Computed values

Crystal; Symmetry; System; Method; Computed band gap [eV]; measured
hydrophilite (CaCl2); -; -; r²SCANh; 6.9; band gap = 10.5 eV (single crystal, XPS and quantum yield)
orthorhombic PdS2; Pbca; on the r2SCAN structure; CAM-B3LYP; 4.0; band gap = 0.8 eV (powder, upper end of quoted experimental range 0.7-0.8 eV)
cubic perovskite BaZrO3; -; with r2SCAN cell and atomic positions; DD-RSH-CAM with spin-orbit coupling; 5.8; band gap = 5.02 eV (powder, diffuse reflectance)
rhombohedral Sb2Te3; R-3m; -; HSE06; 0.8; band gap = 0.3 eV (300 K)
CsSbS2; P2_1/c; -; revPBE; 2.1; -
Li2SO4·H2O; P2_1; -; BEEF-vdW; 5.7; -
CaC2-type BaC2; -; -; r2SCAN; 1.9; -
rock-salt RbI; Fm-3m; structure relaxed with r2SCAN+rVV10; G0W0@HSE06; 6.6; band gap = 6.1 eV (rocksalt)